1. B3 beryllium sulfide: PBEsol volume per atom 14 Å3/atom
2. CoCu (P-6m2, no. 187), -0.8% strain applied along the [11-20] axis: PBEsol volume per atom 11 Å3/atom
3. BaSrTi2O6 (P4/mmm), +1% uniaxial strain along [001]: PBE volume per atom 13 Å3/atom
4. Li₂SrTa₂O₇ (I4/mmm, no. 139): SevenNet-l3i5 (machine-learned potential) volume per atom 12 Å3/atom; vs experiment: volume 11.83 Å³/atom (diffraction)
5. GeC₅ (P3m1, no. 156), (0001) biaxial strain, ε = -1.2%: r2SCAN volume per atom 8 Å3/atom
6. CdHfSb2 (R3m), at 1 GPa: MACE-MPA-0 (machine-learned potential) (remark: doubtful: it relaxed to a cell whose proportions differ from the given one's by over 8%) volume per atom 34 Å3/atom
7. rock-salt lead sulfide, +2.4% strain applied along the [111] axis: SCAN volume per atom 27 Å3/atom; vs experiment: unstrained PbS (Fm-3m): volume 26.15 Å³/atom (diffraction)
8. diaspore (HAlO₂): PET-OMAD-S+D3(BJ) (machine-learned potential) volume per atom 7 Å3/atom; vs experiment: volume 7.37 Å³/atom (diffraction)
9. TiPtAl₂ (Pmc2₁, no. 26): PET-OMat-S (machine-learned potential) volume per atom 16 Å3/atom
10. SnAl (P63/mmc): PBE volume per atom 30 Å3/atom
11. ordered GaAs₀.₆Sb₀.₄ (R3m, no. 160), at 2 GPa: PET-OMAD-S (machine-learned potential) volume per atom 24 Å3/atom
12. CuAg₂BN₂ (I4/mmm, no. 139): PBEsol volume per atom 13 Å3/atom
13. ZrSiSe (zirconium silicon selenide) (P4/nmm, no. 129): PET-MAD-S 1.6 (machine-learned potential) volume per atom 19 Å3/atom; vs experiment: volume 18.30 Å³/atom (diffraction)
14. TiO2 (Fd-3m), +2.25% biaxial strain in the (001) plane: GFN1-xTB (tight binding) volume per atom 21 Å3/atom; vs experiment: unstrained TiO2 (P42/mnm): volume 10.41 Å³/atom (diffraction)
15. ordered W₀.₅Mo₀.₅ (Cmmm, no. 65): PBE volume per atom 16 Å3/atom
16. ordered Sn₀.₂₅Ge₀.₁₂₅Si₀.₆₂₅ (Cm, no. 8), -1% strain applied along the [100] axis: MACE-MPA-0 (machine-learned potential) volume per atom 24 Å3/atom
17. Ba₂TiSnO₆ (Fm-3m, no. 225): PBE volume per atom 14 Å3/atom
18. β-silicon nitride: PET-OMat-S (machine-learned potential) volume per atom 11 Å3/atom; vs experiment: volume 10.39 Å³/atom (200 K, diffraction)
19. YNbCu₂Si₄ (P4mm, no. 99): PET-MAD-S 1.6 (machine-learned potential) volume per atom 16 Å3/atom
20. Pb₄SnSe₅ (I4/mmm, no. 139), (001) biaxial strain, ε = +0.8%: GFN1-xTB (tight binding) volume per atom 26 Å3/atom
21. B1-MoN (Fm-3m): rev-vdW-DF2 volume per atom 10 Å3/atom; vs experiment: MoN (P63mc): volume 10.01 Å³/atom (diffraction)
22. ordered CdS₀.₇₅Se₀.₂₅ (C2/m, no. 12), (001) biaxial strain, ε = -1.5%: PBE volume per atom 21 Å3/atom
23. dhcp Fe (P63/mmc): PBEsol (remark: doubtful) volume per atom 10 Å3/atom; vs experiment: Fe (Im-3m): volume 11.84 Å³/atom (diffraction)
24. TiTa (P3m1, no. 156), at 3 GPa: PET-OMat-S (machine-learned potential) volume per atom 18 Å3/atom